Computed values

Ba₄SbTe₂Cl in I4/mmm, no. 139 by N12 => hole mass (harmonic mean over directions) 0.384 m_e
Zr₃S₂Te₂Se₂ in P1, no. 1 by rev-vdW-DF2 => calculated band gap 0.00 eV
ScIr2In in Fm-3m, Mg substituting for In, 1 in 8 by r2SCAN => density of states within about 0.4 eV of the Fermi level 0.154 states/eV per atom
TaRu₆Al₅ in Cmmm, no. 65, neutral ruthenium monovacancy (V_{Ru}) (next to 7 Al, 6 Ru and 1 Ta), 36-atom simulation cell by r2SCAN => density of states within about 0.4 eV of the Fermi level 0.593 states/eV per atom
KIBr₂ in R-3m, no. 166 by vdW-DF-cx => calculated smallest direct gap 2.056 eV
HoNi2B2C in I4/mmm by r2SCAN => density of states within about 0.2 eV of the Fermi level 1.104 states/eV per atom, spin polarisation near the Fermi level -64.83 %, largest spin moment on one atom 3.698 μB
Ta₂WB₂, (100)-oriented slab, thickness ≈ 12 Å, indices referred to the ordered cell by TM => work function 4.34 eV
TeO₃(10-10) slab in R-3c, no. 167, film thickness 4.3 Å by HSE06 (remark: doubtful: the cells may differ in a second way, such as a distortion that only some of them made, so their differences needn't come from the stated change) => surface energy 0.67 J/m²
V₆MnIn in Pm-3, no. 200 by MS-PBEl => density of states within about 0.4 eV of the Fermi level 0.966 states/eV per atom
Al₂Se₃ in Cmc2₁, no. 36 by rVV10 => volume 23.7 Å³ per atom [lab value: Al2Se3 (Cc): volume 24.63 Å³/atom (diffraction)]
Ca2VIr3 in P63/mmc, Ti substituting for V, 1 in 6 by MS-B86bl => density of states within about 0.4 eV of the Fermi level 0.729 states/eV per atom
CsNa₂Bi(10-11) slab in P-3m1, no. 164, film thickness 8.9 Å by r2SCAN => ionization potential 2.69 eV